At the vdW-DF-cx level, Ga$_2$In$_2$As$_3$P [P3m1, No. 156] shows a volume of 25.6 Å³ per atom. According to optB88-vdW, WSSe [R3m] has a volume of 19.8 Å³ per atom. According to SevenNet-0 (machine-learned potential), Sn$_2$BiNaO$_6$ [P4mm, No. 99] has a volume of 14.0 Å³ per atom. At the DFT-PBE level, MoTiN$_2$O$_2$ [C2/m, No. 12] shows a volume of 12.9 Å³ per atom. According to SevenNet-0 (machine-learned potential), PdPt$_3$GeSi$_3$ [Pm, No. 6] has a volume of 15.7 Å³ per atom. According to DFT-PBE, NiO2 [Fd-3m] (-2% biaxial strain in the (001) plane) has a volume of 10.4 Å³ per atom. According to DFT-PBE, LiLa2Ni2 [P4/mbm] has a volume of 22.2 Å³ per atom. At the DFT-PBEsol level, VLiK$_2$S$_4$ [Fddd, No. 70] (+1% equibiaxial strain in (001)) shows a volume of 25.2 Å³ per atom. At the DFT-PBE level, ZrTi7N4 [Amm2] (-1% uniaxial strain along [001]) shows a volume of 12.8 Å³ per atom. At the PET-OMat-S (machine-learned potential) level, GaCu$_3$Ni$_3$Ta [Pmmm, No. 47] shows a volume of 12.5 Å³ per atom. According to DFT-PBE, Pb$_2$TiBeCa [P4/nmm, No. 129] has a volume of 23.7 Å³ per atom. At the PBE+D3(BJ) level, ZnSnO2 [P4mm] shows a volume of 16.8 Å³ per atom. At the MACE-MPA-0 (machine-learned potential) level, HfZrN2 [P-3m1] shows a volume of 12.3 Å³ per atom. At the PET-OMat-S (machine-learned potential) level, NbHf$_4$N$_5$ [Immm, No. 71] shows a volume of 11.5 Å³ per atom. According to MACE-MPA-0 (machine-learned potential), cubic BAs [F$\bar{4}$3m, No. 216] has a volume of 13.9 Å³ per atom. As measured, it has a volume of 13.63 Å³/atom (diffraction). At the PET-OMat-S (machine-learned potential) level, Mg10ZnPb [P-62m] shows a volume of 22.6 Å³ per atom.